DFT results

Task: estimate the r²SCAN result for dimolybdenum nitride (Mo<sub>2</sub>N) in I4<sub>1</sub>/amd, no. 141.
Answer: cell volume per atom 12.0 Å³ per atom
In experiments on it, the volume is 11.76 Å³/atom (diffraction).

Task: estimate the r²SCAN+rVV10 result for orthorhombic BiVO<sub>4</sub>(010) on top of HfO<sub>2</sub>(001) [Pbca], fit 3.
Answer: work of separation (WoS) 1.45 J/m^2, shortest nearest-neighbour distance across the interface 1.98 Å and interfacial dipole energy -0.881 eV